Computed values

Formula; Symmetry; Case; experimental value; Method; Bulk modulus [GPa]
rhombohedral Al2 Ga1 In2 N5; R3m, no. 160; -; -; PET-MAD-S 1.6 (machine-learned potential); 172
cubic Mg1 Te1; Fm-3m, no. 225; P3221 before optimization; -; DFT-LDA; 53
trigonal Bi3 Ni2; P-3m1, no. 164; -; -; PET-OMat-S (machine-learned potential); 61
tetragonal Ba2 O6 Ta1 Ti1; P4/mmm, no. 123; -; -; SevenNet-0 (machine-learned potential); 154
trigonal S5 Se1 Sn3; P3m1, no. 156; -; -; PET-OMAD-S+D3(BJ) (machine-learned potential); 44
trigonal Hf1 Mo1 N2; P-3m1, no. 164; -; -; PET-OMat-S (machine-learned potential); 274
B32 LiCd; -; -; -; AM05; 41
cubic Al2 Ni1; Fm-3m, no. 225; -; -; DFT (PBEsol); 121
hexagonal B1 Ga1 Sb1 Ti6; P-6, no. 174; -; -; SevenNet-0 (machine-learned potential); 135
rock-salt MgSe; Fm-3m; -; bulk modulus 62.8 GPa (powder, energy-dispersive X-ray diffraction under pressure); r2SCAN meta-GGA; 67
cubic Al3 Cu1; Pm-3m, no. 221; -; -; PET-OMAD-S (machine-learned potential); 85
trigonal Hg3 S2 Se1; P3m1, no. 156; -; -; r2SCAN meta-GGA; 55